First-principles data

formula & space group & system & experimental value & method & remark & result \\
\hline
TiVW$_{2}$N$_{2}$ (titanium vanadium tungsten nitride) & C222$_{1}$ & -3% biaxial strain in the (001) plane & - & WC & - & DOS within ~0.4 eV of E$_{F}$ 0.419 states/eV per atom \\
AuCu$_{2}$ intermetallic & Fd-3m & - & - & PBE & without LO-TO splitting & top zone-centre optical mode 336 cm^-1 \\
TiPd3Al2 & P-3m1 & - & - & PET-OMat-S (machine-learned potential) & - & volume per atom 15.1 Å^3/atom \\
Mn$_{2}$AlC$_{2}$ (manganese aluminum carbide) & Cmmm & on the lattice of Mn2AlB2 & - & PBE & - & magnetic moment 0.59 Bohr magnetons per atom \\
wurtzite BeSe & - & - & BeSe (zincblende, F-43m): smallest direct gap = 5.5 eV (direct gap at zone centre) & GW (G₀W₀@PBEsol) & - & theoretical E$_{g}$^dir 5.239 eV \\
tetragonal BaTiO$_{3}$ & - & -0.5% uniaxial strain along [100] & unstrained BaTiO3 (P4mm): volume = 12.81 Å³/atom (298 K, diffraction) & MACE-MPA-0 (machine-learned potential) & - & volume per atom 13.4 Å^3/atom \\
MgZn$_{3}$O$_{4}$ (magnesium zinc oxide) & P-4m2 & +4.5% uniaxial strain along [110], other dimensions held & Mg0.25Zn0.75O (alloy, wurtzite, P63mc): band gap = 3.8 eV (film, 300 K, optical absorption) & r2SCAN+rVV10 & - & theoretical E$_{g}$^dir 1.540 eV \\
HfZrO$_{4}$ (hafnium zirconium oxide) & P-4m2 & +0.8% biaxial strain in the (110) plane & - & PBEsol & - & theoretical band gap E$_{g}$ 4.22 eV \\
SnZnTe$_{2}$ (tin zinc telluride) & Cm & - & - & PBE & - & volume per atom 29.8 Å^3/atom \\
BaZrSe$_{3}$ (barium zirconium selenide) & P6$_{3}$/mmc & on the lattice of BaZrS3 & - & PBE & - & DOS within ~0.2 eV of E$_{F}$ 0.242 states/eV per atom \\
CsLi$_{3}$S$_{2}$ (cesium lithium sulfide) & P-3m1 & -1% biaxial strain in the (0001) plane & - & r²SCAN & - & harmonic mean of the directional hole effective masses 2.474 m_0 \\
CuPt-ordered In$_{2}$AsSb & - & -0.5% biaxial strain in the (10-10) plane & - & CHGNet 0.3.0 (machine-learned potential) & - & volume per atom 32.7 Å^3/atom \\
LaY3Al8 & I-42d & - & - & PET-OMat-S (machine-learned potential) & - & formation energy from the elements -0.53 eV atom⁻¹ \\
CaSrTi2O6 & Pmm2 & +2.25% uniaxial strain along [100] & - & MACE-MPA-0 (machine-learned potential) & - & elastic strain energy 3.853 meV per atom; uniaxial stress (+ tensile, − compressive) 4.492 GPa \\
BaMnSb$_{2}$ (barium manganese antimonide) & I4/mmm & +3% biaxial strain in the (001) plane, other dimensions held & - & PBEsol & - & magnetic moment 0.00 Bohr magnetons per atom \\
cassiterite (SnO$_{2}$) & - & +3.6% biaxial strain in the (001) plane, other dimensions held & unstrained SnO2 (tetragonal, P42/mnm): band gap = 3.6 eV & HSE06@PBE & - & theoretical E$_{g}$^dir 2.070 eV \\
Au$_{2}$Ag$_{3}$Zn$_{3}$ intermetallic & P4mm & on the lattice of Au2Ag3Cu3 & - & PBEsol & doubtful & DOS within ~0.2 eV of E$_{F}$ 0.255 states/eV per atom \\
In$_{3}$AlP$_{3}$As & Aem2 & -1% uniaxial strain along [010] & - & SevenNet-0 (machine-learned potential) & - & volume per atom 25.4 Å^3/atom \\
ZrNbN2 & I41/amd & - & - & PET-OMAD-S (machine-learned potential) & - & volume per atom 11.1 Å^3/atom \\
MgLu$_{2}$TiO$_{6}$ (magnesium lutetium titanium oxide) & P4/mmm & - & - & PBEsol & - & density 7.831 g/cm^3; mean nearest-neighbor separation 2.014 Å; a-axis lattice constant 3.775 Å; c lattice constant 7.710 Å; ⟨d$_{NN}$⟩ (Lu site, 12-fold coordination) 2.699 Å \\
TlI (thallium iodide) & - & 2D slab, +1% biaxial strain in its plane & - & PBE & - & harmonic mean of the directional hole effective masses 0.372 m_0; elastic strain energy 0.980 meV per atom; avg. in-plane σ$_{2D}$ (tension > 0) 0.247 N/m \\
La$_{3}$YC (lanthanum yttrium carbide) & Pm-3m & - & - & PET-MAD-S 1.6 (machine-learned potential) & - & longitudinal acoustic velocity (polycrystalline average) 3.271 km s⁻¹; polycrystalline shear wave velocity 1.814 km s⁻¹; θ$_{D}$ from the mean sound velocity 192.9 K \\
CdHgZn$_{2}$Te$_{4}$ (cadmium mercury zinc telluride) & P3m1 & - & - & PET-OMAD-S (machine-learned potential) & - & elastic constant C$_{44}$ 14.59 GPa \\
SiO$_{2}$ & Cc & -4.5% uniaxial strain along [100], other dimensions held & unstrained SiO2 (amorphous, fused silica): band gap = 9.0 eV (298 K) & HSE06@PBE & - & theoretical band gap E$_{g}$ 7.47 eV \\